Calculated properties

| formula | symmetry | system | functional | remark | result | expt. |
|---|---|---|---|---|---|---|
| corundum vanadium sesquioxide | - | +3% shear strain between [0001] and [1-100] | DFT (PBEsol) | doubtful | density of states within about 0.2 eV of the Fermi level 0.320 states/eV per atom; spin polarisation near the Fermi level 20.06 % | - |
| antimony trisulfide | R-3m, #166 | -1% biaxial strain in the (0001) plane | PBE+D3(BJ) | - | lattice constant a 3.840 Å; lattice constant c 27.45 Å; density 4.828 g/cm³; mean distance to the nearest neighbour 2.696 Å; shortest distance from Sb to its first shell of neighbours 2.655 Å; longest distance from Sb to its first shell of neighbours 2.861 Å | unstrained Sb2S3 (stibnite, Pnma): density = 4.63 g/cm³ (calculated from X-ray cell) |
| FeWSn2 | P2_1, #4 | +0.8% biaxial strain in the (010) plane | PET-OMat-S (machine-learned potential) | - | energy relative to the unstrained cell 1.235 meV/atom; mean in-plane stress, positive in tension 1.376 GPa | - |
| LaYO3 | P3m1 | +3% biaxial strain in the (0001) plane | PET-MAD-S 1.6 (machine-learned potential) | - | volume 15.3 Å³/atom | - |
| WMoSe4 | - | sheet | GFN1-xTB (tight binding) | - | calculated smallest direct gap 1.642 eV | - |
| CdHg2Te3 | C2, #5 | +3% uniaxial strain along [100], other dimensions held | DFT (PBE) | without LO-TO splitting | top optical phonon 173 cm-1 | - |
| titanium monosulfide | P6_3/mmc, #194 | +2.25% biaxial strain in the (0001) plane | PET-OMAD-S (machine-learned potential) | without LO-TO splitting | top optical phonon 339 cm-1 | - |
| SnHfO3 | R-3 | +3% biaxial strain in the (0001) plane | rev-vdW-DF2 | - | mean electron mass 0.99 m_e | - |
| ScInN2 | C2/m, #12 | - | DFT (PBE) | - | lattice constant a 16.91 Å; lattice constant b 3.265 Å; lattice constant c 5.656 Å; density 6.327 g/cm³; mean distance to the nearest neighbour 2.285 Å; β of the conventional cell 108.8 ° | - |
| MgCdZn2S4 | P3m1, #156 | +0.75% biaxial strain in the (0001) plane | HSE06+D3(BJ) | - | calculated band gap 2.80 eV | - |
| Hg2SeTe | R3m | - | Stillinger-Weber (force field) | - | lowest optical phonon at the zone centre (negative if imaginary) 41.23 cm⁻¹ | - |
| B1 scandium nitride | - | - | DFT (PBEsol) | without LO-TO splitting | top optical phonon 305 cm-1 | ScN (Fm-3m): highest zone-centre phonon = 340.7 cm⁻¹ (film, spectroscopic ellipsometry) |